Compound	Symmetry	Case	Method	Mean atomic volume [Å³ per atom]	experiment
Co₃Fe₂	Pnma, No. 62	-	DFT (PBE)	11	-
I₇STa₃	P-3m1, No. 164	-	r²SCAN+rVV10	31	-
K2AgBS3	P-1	-	r²SCAN+rVV10	25	-
Eu2I3Br	P21/m	-	r²SCAN+rVV10	34	-
B₂Mo₂Ru	P4/mbm, No. 127	-	r2SCAN meta-GGA	11	-
Hf₂Pd₃	P4/mmm, No. 123	-	r2SCAN meta-GGA	18	-
CsF	I4/mcm, No. 140	non-spin-polarized	r2SCAN meta-GGA	37	CsF (Fm-3m): volume 27.11 Å³/atom (diffraction)
CsHg₂Li₃S₄	I-4m2, No. 119	-	r²SCAN+rVV10	22	-
CuFSeSr	P4/nmm, No. 129	-	r²SCANh	18	volume 18.25 Å³/atom (diffraction)
GdKO₃Pd	C2/m, No. 12	-	r²SCAN+rVV10	15	volume 15.04 Å³/atom (294 K, diffraction)
Rb2AuScCl6	Fm-3m	-	r²SCAN+rVV10	27	-
Co₇Ni	R-3m, No. 166	-	r2SCAN meta-GGA	11	-
Cs₂MnO₇P₂	Cm, No. 8	-	r²SCAN+U	20	-
BaCsO₆ReSr	Pc, No. 7	-	r2SCAN meta-GGA	16	-
Au₄Hf₅Ni	P4/n, No. 85	-	DFT (PBE)	19	-
CuPSiZr	P4/nmm, No. 129	-	r²SCAN+rVV10	15	-
CsF₃Ra	R3c, No. 161	-	r²SCAN+rVV10	26	-
K4Sr3Bi3Se10	C2/m	-	r²SCAN+rVV10	30	-
InNaPo₂	I-42d, No. 122	-	DFT (PBE)	43	-
BaGe₂Ni₂O₈	P-1, No. 2	-	r²SCAN+U	13	-
GaMnO₆Ru	P4₂nm, No. 102	-	r2SCAN meta-GGA	10	-
O₃V₂	C2/m, No. 12	-	r2SCAN meta-GGA	14	O3V2 (R-3c): volume 9.88 Å³/atom (diffraction)
BeCr₂O₇	P4₂/m, No. 84	non-spin-polarized	r²SCAN+U	25	-
AuF₄Li	I4/mcm, No. 140	-	r2SCAN meta-GGA	12	AuF4Li (C2/c): volume 12.22 Å³/atom (diffraction)